Within r2SCAN+rVV10, TaVIr₂O₈ (Immm) ((001) plane strained biaxially by +1%, remaining dimensions unchanged) is found to have a total magnetic moment per atom of 0.04 Bohr magnetons per atom.
Within AM05, TiTaMnNi (F-43m) (on the lattice of TiTaMnIr) is found to have a total magnetic moment per atom of 0.00 Bohr magnetons per atom.
WV₂S₂Se₄ (Cm) was studied in r2SCAN+D3(BJ), where its total magnetic moment per atom equals 0.19 Bohr magnetons per atom.
Ta₂BeCo₃ (R3̄m) (in the unit cell of Ta₂BeNb₃) was studied in PBEsol+SOC, where its total magnetic moment per atom equals 0.87 Bohr magnetons per atom.
MnV₃P₂ (I4mm) was studied in DFT (LDA), where its total magnetic moment per atom equals 0.51 Bohr magnetons per atom.
CaMnSiCO₆ (R3) was studied in hybrid DFT (HSE06), where its total magnetic moment per atom equals 0.50 Bohr magnetons per atom.
Within DFT (LDA), PdNi₂Al (P4/mmm) (-1.5% axial strain in the [001] direction) is found to have a total magnetic moment per atom of 0.11 Bohr magnetons per atom.
Within SCAN, CoSc₃N (Pm3̄m) is found to have a total magnetic moment per atom of 0.42 Bohr magnetons per atom.
Within rMS-RPBEl, D03 Fe₃Ga (at a pressure of 2 GPa) is found to have a total magnetic moment per atom of 1.72 Bohr magnetons per atom.
ThCr2Si2-type GdIr₂Si₂ (+1% equibiaxial strain in (001)) was studied in hybrid DFT (HSE06), where its total magnetic moment per atom equals 0.00 Bohr magnetons per atom.
cubic BaFeO₃ (Pm3̄m) (+1.2% equibiaxial strain in (111)) was studied in DFT-PBEsol, where its total magnetic moment per atom equals 0.70 Bohr magnetons per atom. As measured, unstrained BaFeO3 (cubic perovskite, Pm-3m) has a saturation moment per atom of 0.7 μB (powder, in a saturating field, magnetisation).
Within optPBE-vdW, CoAg₂Cu (P4/mmm) is found to have a total magnetic moment per atom of 0.43 Bohr magnetons per atom.
L12 PtNi₃ (Pm3̄m) (-2% equibiaxial strain in (110)) was studied in WC, where its total magnetic moment per atom equals 0.55 Bohr magnetons per atom. Measurements on unstrained PtNi3 (Cu3Au type, Pm-3m) find a saturation moment per atom of 0.415 μB (0 K, ordered state).
Within hybrid DFT (HSE06), YCo₂P₂ (Fmmm) is found to have a total magnetic moment per atom of 0.36 Bohr magnetons per atom.
FeN₂ (Pnnm) (in the unit cell of RuN₂) was studied in DFT-PBEsol, where its total magnetic moment per atom equals 0.53 Bohr magnetons per atom.
Within vdW-DF, Fe2PtPd (P4/mmm) (+2.4% biaxial strain in the (001) plane, other dimensions held) is found to have a total magnetic moment per atom of 1.70 Bohr magnetons per atom.
Within r2SCAN+rVV10, LiFeF4 (Cmmm) (+0.8% uniaxial strain along [100]) is found to have a total magnetic moment per atom of 0.00 Bohr magnetons per atom.
VInO2 (R-3m) was studied in DFT (r2SCAN), where its total magnetic moment per atom equals 0.46 Bohr magnetons per atom.
CuAgMnSiTe₄ (I4̄) (in the unit cell of CuAgHgSiTe₄) was studied in hybrid DFT (HSE06), where its total magnetic moment per atom equals 0.62 Bohr magnetons per atom.
CoGa2Se4 (I-42m) (-0.75% biaxial strain in the (001) plane) was studied in DFT-PBEsol, where its total magnetic moment per atom equals 0.00 Bohr magnetons per atom.
Mn₂GaC (C2/m) was studied in DFT (r2SCAN), where its total magnetic moment per atom equals 1.23 Bohr magnetons per atom.
NiGaO₃ (P6₃/mmc) (+0.5% equibiaxial strain in (112̄0)) was studied in DFT-PBEsol, where its total magnetic moment per atom equals 0.20 Bohr magnetons per atom.
Within HSE12s, FeRhCoSi (F-43m) (-2% uniaxial strain along [001]) is found to have a total magnetic moment per atom of 1.50 Bohr magnetons per atom.
Within MS-B86bl, CoWF₆ (R3̄) (in the unit cell of MnWF₆) is found to have a total magnetic moment per atom of 0.12 Bohr magnetons per atom.
Within hybrid DFT (HSE06), Co3RuGeSi3 (R3) is found to have a total magnetic moment per atom of 0.38 Bohr magnetons per atom.
Within AM05, PtNi₃O₆ (R3) (+1% equibiaxial strain in (0001)) is found to have a total magnetic moment per atom of 0.00 Bohr magnetons per atom.
Fe₂In₃ (P3̄m1) was studied in optB88-vdW, where its total magnetic moment per atom equals 0.86 Bohr magnetons per atom.
Within vdW-DF-cx, CoNiAgIr (Pmm2) (+1% axial strain in the [010] direction) is found to have a total magnetic moment per atom of 0.67 Bohr magnetons per atom.
CdCoOS (P4/nmm) was studied in WC, where its total magnetic moment per atom equals 0.20 Bohr magnetons per atom.
SrMnCoAs₂ (F222) was studied in DFT (LDA), where its total magnetic moment per atom equals 0.00 Bohr magnetons per atom.
Within mBEEF, TiAu₂ (I4/mmm) (+2.4% equibiaxial strain in (100)) is found to have a total magnetic moment per atom of 0.20 Bohr magnetons per atom.
Within B3PW91, CuCrO2 (Cmcm) (+1.5% uniaxial strain along [100]) is found to have a total magnetic moment per atom of 0.00 Bohr magnetons per atom.